Computed values

[HISS] beta-SnSe [Cmcm], at 1 GPa: calculated lowest direct bandgap = 0.825 eV; vs experimental value: SnSe (orthorhombic, Pnma) at ambient pressure: smallest direct gap = 1.2 eV (300 K)
[optPBE-vdW] ordered Mg0.6Zn0.4Se0.4Te0.6 [Imm2]: calculated lowest direct bandgap = 1.546 eV
[LAK] GaIn2B2P4N [Imm2] (remark: doubtful: the gap is so narrow that the bands may be crossed or inverted): calculated lowest direct bandgap = 0.399 eV
[HSE06 hybrid DFT] PbGeSeO6 [P312], on the lattice of PbGeTeO6: calculated lowest direct bandgap = 3.238 eV
[mBJ] SrSbO3 [C2/m]: calculated lowest direct bandgap = 2.308 eV
[HSE12] Cs2PoI6 [Fm-3m], +4.5% biaxial strain in the (110) plane: calculated lowest direct bandgap = 2.754 eV
[RS-DDH] CaSnCl4 [C2/m], +2.4% biaxial strain in the (100) plane: calculated lowest direct bandgap = 4.769 eV
[r2SCANh] Cu2TiSe2Te [Imm2], -3% biaxial strain in the (001) plane: calculated lowest direct bandgap = 1.178 eV
[DFT-LDA] Rb2CdGeSe4 [I-4]: calculated lowest direct bandgap = 1.371 eV
[HSE06 hybrid DFT] Sc3BP4 [R3m]: calculated lowest direct bandgap = 1.743 eV
[rVV10] C7H6ClNO4S [P-1], -0.5% uniaxial strain along [001] (remark: doubtful: the cell may not be fully relaxed): calculated lowest direct bandgap = 2.504 eV
[GW (G0W0 from PBEsol)] hexagonal BN, -1.5% biaxial strain in the (0001) plane: calculated lowest direct bandgap = 5.288 eV; vs experimental value: BN (hexagonal layered, P63/mmc): smallest direct gap = 6.36 eV (film, 300 K, photocurrent excitation spectroscopy)
[r2SCAN meta-GGA] W2CrSe4Te2 [P3m1]: calculated lowest direct bandgap = 0.709 eV
[HSE06 hybrid DFT] NiAs-type MgTe [P6_3/mmc], +1% uniaxial strain along [1-100]: calculated lowest direct bandgap = 2.669 eV, hole eff. mass (directional harmonic avg.) = 0.306 mₑ, energy difference ΔE with respect to the unstrained lattice = 0.537 meV per atom, uniaxial stress (+ tensile, − compressive) = 0.628 GPa; vs experimental value: unstrained MgTe (F-43m): band gap = 3.5 eV (quoted in the Experimental column of Table 1)
[HSE06 hybrid DFT] Cu2CdO4 [I4_1/a], -1.5% biaxial strain in the (001) plane: calculated lowest direct bandgap = 1.716 eV, energy difference ΔE with respect to the unstrained lattice = 3.577 meV per atom, mean in-plane stress σ∥ (positive = tensile) = -3.330 GPa
[rVV10] C4H16Cl6N2Pt [Immm], -2.4% uniaxial strain along [100]: calculated lowest direct bandgap = 1.878 eV